Computed values

Calculations on TiLiO2 (space group I41/amd) with DFT (PBE) yield a volume per atom of 8.8 A^3/atom.

With DFT (PBEsol), we obtain for Ge5Si (space group P3m1) (at p = 1 GPa) a volume per atom of 22.1 A^3/atom.

Calculations on hcp Cd (space group P63/mmc) (at 2 GPa) with SCAN yield a volume per atom of 20.6 A^3/atom. In the lab, Cd (P63/mmc) at ambient pressure shows a volume of 21.59 Å³/atom (diffraction).

Calculations on BAs (space group P63/mmc) (+1% biaxial strain in the (0001) plane) with DFT (LDA) yield a volume per atom of 17.8 A^3/atom. Measurements on unstrained BAs (F-43m) find a volume of 13.63 Å³/atom (diffraction).

Calculations on Mo2VN3 (space group P-6m2) with SevenNet-0 (machine-learned potential) yield a volume per atom of 9.7 A^3/atom.

Calculations on AlAg (space group R-3m) with EAM (force field) yield a volume per atom of 16.7 A^3/atom. Measurements on it find a volume of 17.18 Å³/atom (diffraction).

Calculations on gamma-dicobalt silicate (at p = 4 GPa) with DFT (PBE) yield a volume per atom of 9.5 A^3/atom. In the lab, Co2SiO4 (Pnma) at ambient pressure shows a volume of 10.57 Å³/atom (diffraction).

With GFN1-xTB (tight binding), we obtain for SiGe (space group Cm) a volume per atom of 23.2 A^3/atom.

Calculations on beta-cobalt metal with DFT (LDA) yield a volume per atom of 10.1 A^3/atom. Experimentally, it has a volume of 11.13 Å³/atom (diffraction).

Calculations on sodium bismuth disulfide (space group R-3m) with DFT (PBE) yield a volume per atom of 24.4 A^3/atom.

With DFT (LDA), we obtain for ZnCdS2 (space group R3m) a volume per atom of 21.4 A^3/atom.

With DFT (PBE), we obtain for MnP-type nickel monosilicide (-2% strain applied along the [001] axis) a volume per atom of 12.1 A^3/atom. As measured, unstrained NiSi (Pnma) has a volume of 12.15 Å³/atom (diffraction).

Calculations on Li2O (space group Fm-3m) with rigid-ion Morse (force field) yield a volume per atom of 8.2 A^3/atom. In the lab, it shows a volume of 8.19 Å³/atom (diffraction).

Calculations on Ga6La (space group Pm-3m) with DFT (PBEsol) yield a volume per atom of 28.1 A^3/atom.

With DFT (r2SCAN), we obtain for Sn3Ge3N8 (space group C2) a volume per atom of 13.0 A^3/atom.

Calculations on Mo2CrTi3N6 (space group P-6) (under biaxial strain of -1.5% in the (0001) plane) with SevenNet-0 (machine-learned potential) yield a volume per atom of 10.4 A^3/atom.

Calculations on Zn5Se4Te (space group I-4m2) (under biaxial strain of -2% in the (100) plane) with PBE+D3(BJ) yield a volume per atom of 23.4 A^3/atom.

With DFT (PBE), we obtain for Rb2ScTa2O8 (space group P4/mmm) a volume per atom of 16.8 A^3/atom.

With MACE-MPA-0 (machine-learned potential), we obtain for TaGaBa4O8 (space group C2/m) (+3.6% strain applied along the [100] axis) a volume per atom of 16.6 A^3/atom.

With SevenNet-l3i5 (machine-learned potential), we obtain for HfSiC2 (space group R3m) a volume per atom of 13.6 A^3/atom.

With vdW-DF-C09, we obtain for Ge3N2 (space group R3m) a volume per atom of 13.7 A^3/atom.

With DFT (r2SCAN), we obtain for MoVTaO8 (space group Cm) (under biaxial strain of -1.5% in the (100) plane) a volume per atom of 13.1 A^3/atom.

Calculations on TiPd (space group R-3m) with optB88-vdW yield a volume per atom of 15.8 A^3/atom. As measured, TiPd (Pm-3m) has a volume of 16.08 Å³/atom (diffraction).

With DFT (r2SCAN), we obtain for rock-salt AgCl (space group Fm-3m) (+1.6% biaxial strain in the (111) plane) a volume per atom of 21.4 A^3/atom. As measured, unstrained AgCl (Fm-3m) has a volume of 21.33 Å³/atom (diffraction).